Calculated properties

| Crystal | Space group | Case | measured | Method | Average volume per atom [Å3/atom] |
|---|---|---|---|---|---|
| Ga2AgRh3 | P2/m, no. 10 | - | - | r²SCAN | 14.2 |
| Zn3Cd2S3Se2 | Imm2, no. 44 | - | - | r²SCAN | 23.0 |
| TaP | I41md | - | - | PET-MAD-S 1.6+D3(BJ) (machine-learned potential) | 15.4 |
| NbWCN | Amm2 | - | - | r²SCAN | 10.7 |
| GaPdZrLi | F-43m, no. 216 | - | - | PET-OMAD-S+D3(BJ) (machine-learned potential) | 14.8 |
| Ga2AlMn6Si3 | Immm, no. 71 | - | - | GGA-PBEsol | 11.9 |
| Cd3MgS3Se | P3m1, no. 156 | P = 4 GPa | - | r²SCAN | 24.0 |
| ZnCu2SiS4 | Pc, no. 7 | - | ZnCu2SiS4 (Pmn21): volume 18.26 Å³/atom (296 K, diffraction) | vdW-DF3-opt1 | 17.7 |